[r²SCAN] tetragonal BiGa2Ir4Nb4Sb (#82): cell volume per atom = 19.2 Å³ per atom
[MACE-MPA-0 (machine-learned potential)] MoPt3 (P63/mmc): cell volume per atom = 15.2 Å³ per atom
[GGA-PBEsol] rhombohedral CoIrNiRh (#160): cell volume per atom = 12.4 Å³ per atom
[PET-OMat-S (machine-learned potential)] monoclinic C6Hf2Ta3V (#12): cell volume per atom = 11.3 Å³ per atom
[MACE-MPA-0 (machine-learned potential)] cubic BiPdYb (#216): cell volume per atom = 25.3 Å³ per atom
[GGA-PBEsol] tetragonal AlHf8 (#139): cell volume per atom = 20.8 Å³ per atom
[PET-MAD-S 1.6 (machine-learned potential)] tetragonal ClCs2N3 (#127): cell volume per atom = 26.2 Å³ per atom
[HSE] tetragonal AuC2Co2La4Pd (#139): cell volume per atom = 20.5 Å³ per atom
[r²SCAN] triclinic Au3Ba4 (#2): cell volume per atom = 42.4 Å³ per atom
[r2SCAN+rVV10] orthorhombic Ga2InP2Sb (#44): cell volume per atom = 24.4 Å³ per atom
[PET-OMAD-S (machine-learned potential)] ZrNbRu2 (Fm-3m): cell volume per atom = 16.1 Å³ per atom
[SevenNet-0 (machine-learned potential)] BaLa2O2 (I4/mmm): cell volume per atom = 31.8 Å³ per atom
[r²SCAN] triclinic CuNb2O6 (#2) (remark: not the ground state): cell volume per atom = 12.4 Å³ per atom [lab value: CuNb2O6 (Pbcn): volume = 11.26 Å³/atom (diffraction)]
[EAM (force field)] W2Co (I4/mcm): cell volume per atom = 14.5 Å³ per atom
[r²SCAN] tetragonal CuOSSc (#129): cell volume per atom = 13.6 Å³ per atom
[GGA-PBEsol] Na2ScSbSe4 (P2/m): cell volume per atom = 24.0 Å³ per atom